DFT results

- tetragonal TiZrPb2O6 (space group I4/m), +3% equibiaxial strain in (001): HSE calculated direct band gap 3.517 eV
- NaTl-type LiCd (space group Fd-3m): GGA-PBEsol second-order elastic constant C44 37.77 GPa, polycrystalline Poisson's ratio ν (Hill average) 0.307
- LiF: GW (G0W0@PBE) calculated electronic band gap 13.74 eV [experiment: band gap 14.2 eV]
- orthorhombic Cd2Mg2S3Se (space group Cmmm), -2% equibiaxial strain in (010): PET-OMAD-S (machine-learned potential) (remark: without LO-TO splitting) ω_max(Γ) 309 1/cm